tetragonal Al₅FeRe₄ in P4/mmm by r2SCAN → density of states within about 0.2 eV of the Fermi energy 0.995 states/eV per atom
tetragonal W₇Ta in I4/mmm by LDA (remark: doubtful: it includes the strain energy of another functional's geometry) → E_f -0.05 eV/atom
orthorhombic Ca₃SiO in Imma, -1% axial strain in the [100] direction by HSE06 → calculated electronic band gap 0.59 eV; vs experimental value: unstrained Ca3SiO (Imma): band gap 0.87 eV (powder, diffuse reflectance)
Co2Ni in C2/m by EAM (force field) → volume 11.1 Å^3/atom
cubic Au₆Sr₂Ge in Fm3̄m, with the lattice vectors of Sr₂Au₆Sn by r2SCAN → density of states within about 0.2 eV of the Fermi energy 0.318 states/eV per atom
tetragonal IrSc₂Mg in P4/mmm, (110) in-plane biaxial strain of -0.5% by r2SCAN → relative change in the (110) interplanar spacing 0.540 %
hexagonal HgSrAs in P6̄m2 by TM → volume 26.7 Å^3/atom
monoclinic SnTi₄S₁₀ in C2/m by r2SCAN+D3(BJ) (remark: doubtful) → average electron effective mass 0.70 m0